formula, case, functional, volume [Å³ per atom], measured
massicot (lead(II) oxide), +1.6% uniaxial strain along [001], HSE06+D3, 20.2, unstrained PbO (Pbcm): volume = 19.08 Å³/atom (diffraction)